ordered AlSnSe1.5S0.5 (Fmm2, No. 42), -1.5% [010] uniaxial strain by PET-OMat-S (machine-learned potential) → lowest optical phonon at the zone centre (negative if imaginary) 41.47 cm⁻¹
Mg2ZnS3 (P-3m1, No. 164) by HSE12s → calculated smallest direct gap 3.396 eV
Cu2CoSiS4 (I-42m) by PBEsol+DMFT (remark: not the ground state) → largest lasting moment of a d shell in the paramagnet 2.812 μB, largest instantaneous moment of a d shell 2.858 μB
TaCu (Cmmm, No. 65), at the lattice parameters of TaAl by OFR2 → density of states within about 0.2 eV of the Fermi level 0.884 states/eV per atom, mean Fermi velocity 5.086 10⁵ m/s
Sc2Ru3Ni (R-3m, No. 166) by DFT (LDA) → energy of formation -0.41 eV per atom
ordered In0.25Al0.75As0.5Sb0.5 (R3m, No. 160) by AM05 → elastic constant C13 29.85 GPa, elastic constant C33 109.9 GPa, elastic constant C44 26.74 GPa, Poisson's ratio (Hill average) 0.269, Vickers hardness (empirical estimate) 4.605 GPa, longitudinal speed of sound in a polycrystal 4.657 km/s
Sr2MgSe3 (Immm, No. 71) by TASK → mean electron mass 0.40 electron masses
ordered Sc0.75In0.25N (I4/mmm, No. 139) by DFT (r2SCAN) → calculated band gap 1.00 eV
beta-Si3N4, -2.25% [11-20] uniaxial strain by DFT-PBEsol → static permittivity 8.3 [observed: unstrained Si3N4 (P63/m): static permittivity 7.9 (ceramic, hot-pressed, at 10 GHz)]
CaZrB4 (P6/mmm) by revTPSS → energy of formation -0.63 eV per atom
Sr2LiO2Br (R-3m, No. 166) by DFT-PBEsol → bulk modulus 51 GPa
HfSe2Br2 (C2/m) by BEEF-vdW → energy of formation -1.17 eV per atom
Pd3Au (Pmm2, No. 25) by DFT-PBEsol → resistivity at 300 K 18.3 μΩ cm
CsMg4PAs2 (P4/mmm, No. 123), P = 1.5 GPa by hybrid DFT (HSE06) → lowest optical phonon at the zone centre (negative if imaginary) 49.22 cm⁻¹
Cu2Ga3 (P-3m1, No. 164) by PET-OMAD-S (machine-learned potential) → shear modulus (Hill average) 10.74 GPa, Young's modulus (Hill average) 30.89 GPa, elastic constant C11 103.6 GPa, elastic constant C12 78.81 GPa, elastic constant C13 62.61 GPa, elastic constant C33 139.9 GPa
HfNb5 (Cmmm, No. 65) by DFT (LDA) → volume 17.8 Å³ per atom
Cu2Ga2SeSTe2 (C2) by DFT-PBEsol → volume 23.1 Å³ per atom
CsPbSb (P63mc, No. 186) by MGGAC → calculated smallest direct gap 0.940 eV
Sr2InO3Cl (P4/nmm) by r2SCAN+D3(BJ) → volume 17.2 Å³ per atom
Ba2SiO4 (Fddd, No. 70) by DFT-PBEsol → volume 17.1 Å³ per atom [observed: Ba2SiO4 (Pnma): volume 15.84 Å³/atom (diffraction)]
Mg2AuZn3 (R-3m, No. 166) by DFT-PBEsol → volume 16.4 Å³ per atom
ordered Hf0.5Zr0.5B2 (P6/mmm, No. 191) by RPA@r2SCAN → energy of formation -1.05 eV per atom
LaNi3Cu2 (P6/mmm), +2.4% biaxial strain in the (0001) plane by r2SCAN+SOC → volume 14.9 Å³ per atom
ordered In0.4Al0.6N (R-3m, No. 166), -1% [11-20] uniaxial strain by DFT-PBEsol → energy relative to the unstrained cell 1.213 meV/atom, uniaxial stress, positive in tension -3.773 GPa
Co6Zn3Si2Ge (Cmmm, No. 65), (001) biaxial strain, ε = +2% by hybrid DFT (HSE06) → density of states within about 0.4 eV of the Fermi level 0.343 states/eV per atom, energy relative to the unstrained cell 9.131 meV/atom, mean in-plane stress, positive in tension 6.519 GPa
CuAlSTe (Cc, No. 9), (001) biaxial strain, ε∥ = +3%, ε⊥ = 0 by hybrid DFT (HSE06) → calculated band gap 2.20 eV
MgZn2F6 (P-31m, No. 162) by DD-RSH-CAM → calculated smallest direct gap 12.09 eV
ordered Hf0.25Zr0.5Ti0.25O2 (Imm2, No. 44) by DFT (r2SCAN) → lowest optical phonon at the zone centre (negative if imaginary) 62.85 cm⁻¹, mean lattice thermal conductivity at 300 K 5.725 W/(m K), mean lattice thermal conductivity at 300 K with a single isotope of each element 5.746 W/(m K)
SrCuAgPbSSe3 (P1, No. 1) by DFT (LDA) (remark: doubtful: it includes the strain energy of another functional's geometry) → energy of formation -0.57 eV per atom
AuAg4 (I4/m), at 5 GPa by EAM (force field) (remark: without LO-TO splitting) → top optical phonon 178 cm⁻¹
HfTiSi (P4/nmm, No. 129), +2.4% strain along the [110] axis, no transverse cell relaxation by MACE-MPA-0 (machine-learned potential) (remark: without LO-TO splitting) → top optical phonon 301 cm⁻¹
orthorhombic LaTaO4, (010) biaxial strain, ε = -3.6% by HSE06+BSE (remark: doubtful) → binding energy of the lowest direct exciton 0.463 eV, energy of the lowest bright exciton 4.988 eV, refractive index at 589 nm with excitons 2.236